[HSE] Ti₆PdSn in P3, no. 143: volume per atom = 17 Å^3/atom
[HSE] SrCaN4 in C2: volume per atom = 14 Å^3/atom
[rev-vdW-DF2] GaB₂N₂As in Fmm2, no. 42: volume per atom = 12 Å^3/atom
[PET-OMAD-S (machine-learned potential)] SrZrO3 in Pnma, +1.2% uniaxial strain along [100]: volume per atom = 14 Å^3/atom; vs experiment: unstrained SrZrO3 (Pnma): volume 13.79 Å³/atom (diffraction)